Calculated properties

antifluorite Na$_2$Se, +0.5% (111) biaxial strain by r2SCAN → V/N 26.0 Å3/atom; vs measured: unstrained Na2Se (Fm-3m): volume = 26.31 Å³/atom (diffraction)
SnGe (P$\bar{3}$m1) by GFN1-xTB (tight binding) → V/N 28.5 Å3/atom